First-principles data

[GGA-PBE] Zr3MnFe8 (space group R3m, no. 160): volume per atom = 14 A^3/atom
[GGA-PBEsol] ordered In0.2Ga0.8P (space group I-4, no. 82): volume per atom = 21 A^3/atom
[PET-OMat-S+D3(BJ) (machine-learned potential)] 1T-SnSe2, P = 6 GPa: volume per atom = 22 A^3/atom [lab value: SnSe2 (P-3m1) at ambient pressure: volume 25.74 Å³/atom (diffraction)]
[PBE+D3(BJ)] WSSe (space group R3m), at 2 GPa: volume per atom = 18 A^3/atom
[r2SCAN meta-GGA] Ba2RuTiO6 (space group P4/mmm, no. 123) (remark: doubtful): volume per atom = 13 A^3/atom
[PBE+U] GdPd2Al (space group Pnma, no. 62): volume per atom = 19 A^3/atom
[GGA-PBE] Pb2ZrHfO6 (space group P4mm), +1% biaxial strain in the (001) plane: volume per atom = 15 A^3/atom
[GGA-PBEsol] rock-salt HfC: volume per atom = 12 A^3/atom
[PET-MAD-S 1.6+D3(BJ) (machine-learned potential)] ordered Hf0.5Ti0.5O2 (space group P21/m, no. 11), P = 1.5 GPa: volume per atom = 11 A^3/atom
[PET-OMat-S (machine-learned potential)] Mg3ZnO4 (space group P4/mmm): volume per atom = 10 A^3/atom
[SevenNet-l3i5 (machine-learned potential)] ordered In0.5Ga0.25Al0.25N (space group Cm, no. 8), biaxial ε∥ = +1%, (001) plane: volume per atom = 14 A^3/atom
[PET-OMat-S (machine-learned potential)] Ag2Li4BiSb (space group P4/nmm, no. 129), -1% [100] uniaxial strain: volume per atom = 19 A^3/atom